PBE+D2 gives V3S4Se2 [P-3m1] (+0.5% uniaxial strain parallel to [11-20]) (remark: doubtful) a magnetic moment of 0.0 μB/atom. PET-OMAD-S (machine-learned potential) predicts that ordered Zr0.25Ti0.75Si [Pm] (+3% isotropic strain within the (100) plane) has an atomic volume of 16 Å3/atom. DFT-LDA predicts that MgScGe2 [Amm2] (-0.8% biaxial strain in the (001) plane) has a density of states within about 0.2 eV of the Fermi energy of 0.438 states/eV per atom and an average v_F of 4.391 10⁵ m/s. PET-OMat-S (machine-learned potential) predicts that Al3B5N8 [Pmm2] (remark: doubtful: it includes the strain energy of another functional's geometry) has a ΔH_f of -0.9 eV atom⁻¹. PET-OMAD-S+D3(BJ) (machine-learned potential) predicts that AlBNP [P-6m2] (remark: without LO-TO splitting) has a highest Γ-point phonon frequency of 1009 cm⁻¹. HSE predicts that ordered Sc0.25Ga0.25Al0.5N [P-42m] (at 10 gigapascals) has a theoretical electronic band gap of 4.4 eV. GGA-PBEsol predicts that ordered Sc0.8Al0.2N [I4/mmm] (at 10 gigapascals) has a theoretical electronic band gap of 0.0 eV. SevenNet-l3i5 (machine-learned potential) gives VGeO4 [Cmmm] an atomic volume of 10 Å3/atom. GGA-PBEsol gives rock salt tin arsenide [Fm-3m] (at 2 gigapascals) a theoretical electronic band gap of 0.0 eV. DFT-LDA predicts that ordered Sn0.25Si0.75O2 [C2/m] ([100], [010] shear strain component = +4.5%) has a hole effective mass (harmonic mean over directions) of 1.426 m_e. SCAN gives TiSiC2 [R3m] (on the lattice of NbSiC2) a theoretical minimum direct band gap of 1.558 eV. GGA-PBE gives RuIr [P-6m2] (-2.4% isotropic strain within the (0001) plane) an atomic volume of 14 Å3/atom. SevenNet-0 (machine-learned potential) gives rock salt strontium telluride [Fm-3m] (-1.5% isotropic strain within the (001) plane) an atomic volume of 37 Å3/atom. SevenNet-l3i5 (machine-learned potential) predicts that HfW2MoN4 [P-6m2] (+1% uniaxial strain parallel to [0001]) has an atomic volume of 11 Å3/atom. LAK predicts that Sr2Mn2O5 [P4/mmm] (spins ferromagnetic) (remark: doubtful: it includes the strain energy of another functional's geometry) has a ΔH_f of -2.6 eV atom⁻¹. GGA-PBEsol gives HgBe7S6Te2 [P3m1] a ΔH_f of -0.7 eV atom⁻¹. PET-OMAD-S (machine-learned potential) gives GaBP2 [P-4m2] a Hill shear modulus of 70.41 GPa, a VRH-averaged elastic modulus E of 175.3 GPa, a stiffness matrix element C11 of 216.3 GPa, a stiffness matrix element C12 of 47.15 GPa, a stiffness matrix element C13 of 74.98 GPa and a stiffness matrix element C33 of 205.8 GPa. rev-vdW-DF2 predicts that ordered GeS0.125Se0.875 [Pm] (-2.4% uniaxial strain parallel to [010]) has an atomic volume of 23 Å3/atom. PBE+U predicts that PbCu3Cr4O12 [R-3] has a largest atomic spin magnetic moment of 2.820 Bohr magnetons. GGA-PBE predicts that SnWO5 [Pm] (+1.5% isotropic strain within the (010) plane) (remark: doubtful) has a hole effective mass (harmonic mean over directions) of 2.102 m_e. GGA-PBEsol gives an atomically thin sheet of iron(II) selenide (remark: doubtful) a density of states within about 0.2 eV of the Fermi energy of 0.679 states/eV per atom. PET-OMat-S (machine-learned potential) gives MnFePd3Ni3 [P-4m2] (-0.8% isotropic strain within the (100) plane) a strain energy E_s of 0.958 meV per atom and an average in-plane stress (tensile positive) of -1.508 GPa. rev-vdW-DF2 predicts that CuGaO2 [Cmc21] (+0.8% uniaxial strain along [001]) has an atomic volume of 12 Å3/atom. When unstrained CuGaO2 (R-3m) is measured, the volume is 11.32 Å³/atom (diffraction). MACE-MPA-0 (machine-learned potential) predicts that Nb2Cd3As4 [P-43m] has a bulk modulus of 59 GPa.